1. bcc Nb: r2SCAN electron-phonon resistivity at 300 K 19.2 μΩ·cm [measured: resistivity 13.1 μΩ cm (293 K)]
2. D022 VAl$_{3}$, (001) in-plane biaxial strain of +1%: r2SCAN (remark: doubtful) density of states N(E) averaged over approximately E$_{F}$ ± 0.2 eV 0.162 states/eV per atom
3. rock-salt HfN (Fm-3m): PBEsol density of states N(E) averaged over approximately E$_{F}$ ± 0.4 eV 0.296 states/eV per atom, Drude ħω_p (rms average over x, y and z) 9.319 eV, orientationally averaged ρλ figure of merit 6.507 10⁻¹⁶ Ω m² [measured: HfN (Fm-3m): plasma energy 7.3 eV (film, 295 K, Drude-Lorentz fit to published optical spectra)]
4. Ni$_{3}$S$_{2}$ (R32): PBEsol average volume per atom 12.9 Å^3/atom [measured: volume 13.60 Å³/atom (diffraction)]
5. fluorite-type LaH2 (Fm-3m), +2% biaxial strain in the (001) plane: PBE (remark: without LO-TO splitting) maximum zone-center phonon frequency (no LO-TO splitting) 927 1/cm
6. BPSe$_{4}$ (I$\bar{4}$): PBE (remark: without LO-TO splitting) maximum zone-center phonon frequency (no LO-TO splitting) 580 1/cm
7. InPd$_{2}$Sb (P$\bar{6}$m2): PBE density of states N(E) averaged over approximately E$_{F}$ ± 0.2 eV 0.540 states/eV per atom, ⟨v$_{F}$⟩ 6.759 10⁵ m/s
8. Si$_{2}$GeSn (Pmm2), (001) in-plane biaxial strain of +1.5%: GFN1-xTB (tight binding) (remark: without LO-TO splitting) maximum zone-center phonon frequency (no LO-TO splitting) 446 1/cm
9. antifluorite Mg$_{2}$Sn, pressure: 1.5 GPa: LAK average volume per atom 25.7 Å^3/atom [measured: Mg2Sn (Fm-3m) at ambient pressure: volume 25.73 Å³/atom (diffraction)]
10. HfMoC$_{2}$ (P$\bar{4}$m2): vdW-DF-cx average volume per atom 14.1 Å^3/atom
11. rock-salt BaTe (Fm-3m), +2% biaxial strain in the (110) plane: LDA computed energy gap 1.32 eV
12. KYO$_{2}$ (R$\bar{3}$m), in the KLaO$_{2}$ lattice: WC computed min. direct gap 3.280 eV
13. MgSiSe$_{3}$ (R$\bar{3}$): PBEsol average volume per atom 21.0 Å^3/atom
14. β-cristobalite SiO$_{2}$ (I$\bar{4}$2d), ε_[001] = +1%, uniaxial: PBE0@PBE computed energy gap 8.37 eV [measured: unstrained SiO2 (hexagonal, P3121): band gap 8.9 eV (direct)]
15. K$_{2}$AgP (Cmcm): PBEsol length of lattice vector a 9.770 Å, unit-cell parameter b 7.620 Å, unit-cell edge length c 5.885 Å, ρ$_{calc}$ 3.290 g cm⁻³, mean nearest-neighbour distance 2.873 Å [measured: a = 9.813, b = 7.694, c = 5.964 Å (diffraction, on the paper's own axes)]
16. brucite MgH$_{2}$O$_{2}$, ε_[11$\bar{2}$0] = -1%, uniaxial: GW (G0W0 from PBE) computed energy gap 7.48 eV
17. delafossite CuInO2 (R-3m): PBEsol (remark: without LO-TO splitting) maximum zone-center phonon frequency (no LO-TO splitting) 658 1/cm [measured: highest zone-centre phonon 678 cm⁻¹ (3-layer polytype, powder, Raman)]
18. rock-salt NbC (Fm-3m), at 3 GPa: PBEsol length of lattice vector a 4.436 Å, ρ$_{calc}$ 7.981 g cm⁻³, mean nearest-neighbour distance 2.218 Å, minimum first-shell distance around C 2.218 Å, largest C–ligand distance in the first coordination shell 2.218 Å, volume change -0.909 % [measured: NbC (rock-salt, Fm-3m) at ambient pressure: density 7.6 g/cm³; NbC (γ, fcc (rock-salt), Fm-3m) at ambient pressure: a = 4.461 Å]
19. HfSiC$_{2}$ (R3m), in the TiSiC$_{2}$ lattice: GLLB-SC (remark: doubtful) average electron effective mass 0.50 mₑ
20. HfW3Al2C2 (P3m1): r2SCAN bulk modulus B 204 GPa
21. MgZnSe$_{2}$ (P$\bar{4}$m2): PBE0@PBE computed energy gap 3.53 eV
22. rock-salt ZnO (Fm$\bar{3}$m): GW (G0W0 from LDA) computed energy gap 2.63 eV [measured: ZnO (adamantine, P63mc): band gap 3.3 eV (300 K)]
23. WMoRhAl5 (P4/mmm): r2SCAN average volume per atom 14.8 Å^3/atom
24. cubic HgF$_{2}$: PBEsol+D3(BJ) hole effective mass (harmonic mean over directions) 2.333 mₑ
25. IrF3 (R-3c): HSE06@PBE computed min. direct gap 3.103 eV
26. BeZnS$_{2}$ (P3m1), +3% uniaxial deformation along [0001], cell otherwise fixed: PBEsol computed energy gap 2.82 eV
27. LiAg3Br4 (Pm-3m): PET-OMAD-S (machine-learned potential) average volume per atom 22.5 Å^3/atom
28. Al$_{3}$GaP$_{4}$ (P$\bar{4}$3m): PET-OMat-S (machine-learned potential) enthalpy of formation -0.58 eV atom⁻¹
29. chalcopyrite AgInS$_{2}$ (I$\bar{4}$2d): PBEsol ρ$_{calc}$ 4.992 g cm⁻³, mean nearest-neighbour distance 2.486 Å, length of lattice vector a 5.801 Å, unit-cell edge length c 11.34 Å, average nearest-neighbor distance at the 4-coordinate S site 2.493 Å [measured: density 4.97 g/cm³ (chalcopyrite), a = 5.828, c = 11.19 Å (chalcopyrite, 298 K, low-temperature form)]
30. hexagonal VB$_{2}$: PBEsol elastic-constant Debye temperature T$_{D}$ 1167 K [measured: Debye temperature 693 K (calorimetric, low-temperature heat capacity)]
31. Ti$_{2}$Pt$_{2}$GeSi (P$\bar{4}$m2), applied [001]–[110] shear of +6.75%: PBEsol strain energy per atom 21.84 meV per atom, shear stress σ$_{s}$ 6.104 GPa
32. anatase TiO$_{2}$ (I4$_{1}$/amd), (110) in-plane biaxial strain of +4.5%: PET-MAD-S 1.6 (machine-learned potential) average κ$_{L}$ at 300 K 5.643 W/mK, lattice contribution to the thermal conductivity normal to the c axis at 300 K 6.856 W/mK, lattice contribution to the c-axis thermal conductivity at 300 K 3.215 W/mK, directionally averaged lattice thermal conductivity at 300 K without isotope scattering 5.652 W/mK [measured: TiO2 (I41/amd): thermal conductivity 13.9 W/(m K) (film, 345 nm, in the basal plane, 295 K, beam-offset time-domain thermoreflectance), thermal conductivity 4.3 W/(m K) (film, 345 nm, along c, 295 K, time-domain thermoreflectance); TiO2 (anatase, I41/amd): thermal conductivity 5.7 W/(m K) (300 nm polycrystalline sputtered film, through-thickness, electrical conductivity below 3 S/m, pulsed light heating thermoreflectance)]